a Pourbaix diagram (r²SCAN, with tabulated energies of ions and oxides) gives Ir₄SrB₄ (space group #86) (pH: 7) a Pourbaix decomposition energy at pH 7 and 1.23 V of 4.21 eV per atom, a fraction of atoms, not counting oxygen and hydrogen, that pass into solution or the gas phase at pH 7 and a potential of 1.23 V of 56 % and a Pilling–Bedworth ratio for the O-containing solids formed at pH 7 and 1.23 V of 1.1.
a Pourbaix diagram (r²SCAN, with tabulated energies of ions and oxides) gives Au₃CaSi (space group #129) (pH: 7) a Pourbaix decomposition energy at pH 7 and 1.23 V of 2.79 eV per atom, a fraction of atoms, not counting oxygen and hydrogen, that pass into solution or the gas phase at pH 7 and a potential of 1.23 V of 40 % and a Pilling–Bedworth ratio for the O-containing solids formed at pH 7 and 1.23 V of 0.0.
a Pourbaix diagram (r²SCAN, with tabulated energies of ions and oxides) predicts that Mg3Pd4Bi (space group R-3m) (pH: 7) has a Pourbaix decomposition energy at pH 7 and 1.23 V of 2.76 eV per atom, a fraction of atoms, not counting oxygen and hydrogen, that pass into solution or the gas phase at pH 7 and a potential of 1.23 V of 38 % and a Pilling–Bedworth ratio for the O-containing solids formed at pH 7 and 1.23 V of 1.0.
a Pourbaix diagram (r²SCAN, with tabulated energies of ions and oxides) gives SnLa₂O₂ (space group #139) (pH: 7) a Pourbaix decomposition energy at pH 7 and 1.23 V of 2.39 eV per atom, a fraction of atoms, not counting oxygen and hydrogen, that pass into solution or the gas phase at pH 7 and a potential of 1.23 V of 67 % and a Pilling–Bedworth ratio for the O-containing solids formed at pH 7 and 1.23 V of 0.3.
a Pourbaix diagram (r²SCAN, with tabulated energies of ions and oxides) predicts that Ti₂CN (space group #74) (pH: 7) has a Pourbaix decomposition energy at pH 7 and 1.23 V of 4.62 eV per atom, a fraction of atoms, not counting oxygen and hydrogen, that pass into solution or the gas phase at pH 7 and a potential of 1.23 V of 50 % and a Pilling–Bedworth ratio for the O-containing solids formed at pH 7 and 1.23 V of 1.6.
a Pourbaix diagram (r²SCAN, with tabulated energies of ions and oxides) predicts that CrB-type YGe (space group #63) (pH: 7) has a Pourbaix decomposition energy at pH 7 and 1.23 V of 6.72 eV per atom, a fraction of atoms, not counting oxygen and hydrogen, that pass into solution or the gas phase at pH 7 and a potential of 1.23 V of 0.00 % and a Pilling–Bedworth ratio for the O-containing solids formed at pH 7 and 1.23 V of 1.3.
a Pourbaix diagram (r²SCAN, with tabulated energies of ions and oxides) gives InCu₃ (space group #194) (pH: 7) a Pourbaix decomposition energy at pH 7 and 1.23 V of 2.10 eV per atom, a fraction of atoms, not counting oxygen and hydrogen, that pass into solution or the gas phase at pH 7 and a potential of 1.23 V of 0.00 % and a Pilling–Bedworth ratio for the O-containing solids formed at pH 7 and 1.23 V of 2.3.